Calculated properties

potassium superoxide in Immm
functional: HSE06+D3
mean atomic volume: 16.7 Å3/atom
expt.: KO2 (I4/mmm): volume = 18.16 Å³/atom (diffraction)

MgSb2 in Pna2_1
functional: r2SCAN+rVV10
ρ_calc: 4.17 g/cm^3
cohesive energy (E_coh): 2.65 eV atom⁻¹

Ba3La4O9 in R3
functional: r²SCAN
max. k_t²: 1.9 %
d_33,max: 8.0 pC/N
maximum longitudinal piezoelectric constant e_33: 0.97 C/m²
maximum effective transverse piezoelectric coefficient e31,f: 0.42 C/m²
highest longitudinal piezoelectric g constant: 25.0 mV m/N
highest thin-film figure of merit for energy harvesting (e31,f²/ε): 0.6 GPa

ordered In0.875Al0.125P in F-43m
functional: Boltzmann equation in r2SCAN+rVV10
anisotropy factor κ_lat(max)/κ_lat(min) at T = 300 K from the BTE with the r2SCAN meta-GGA: 1.00
lattice thermal conductivity along the least conductive direction at 300 K (BTE, r2SCAN): 35.41 W/m-K
mean relative spectral width of the phonon modes at 300 K from Boltzmann transport theory at the r²SCAN level: 0.40 %
direction-averaged lattice thermal conductivity κ_L at 300 K from dispersion-corrected r2SCAN: 35.4 W/m-K

La2Cd17 in R-3m
functional: r²SCAN
total magnetic moment per atom: 0.00 Bohr magnetons per atom

Ti2InC MAX phase
functional: r²SCAN
mean atomic volume: 15.0 Å3/atom

KYTe2 in R-3m
functional: r²SCAN
electron effective mass in the lightest direction: 0.45 m_0
heaviest principal electron mass: 0.81 m_0
m*_DOS,e: 1.47 m_0
interband spacing to the next-higher band at the electron band edge: 1.99 eV
minimum energy separation to the next conduction band for states near the CBM: 1.77 eV
energy of the lowest opposite-spin conduction state above the conduction band minimum: 0.00 eV

Zn2AuGaTe4 in I-42m
functional: r2SCAN+rVV10
remark: with spin-orbit coupling
E_hull (compound itself excluded from the hull): 31 meV/atom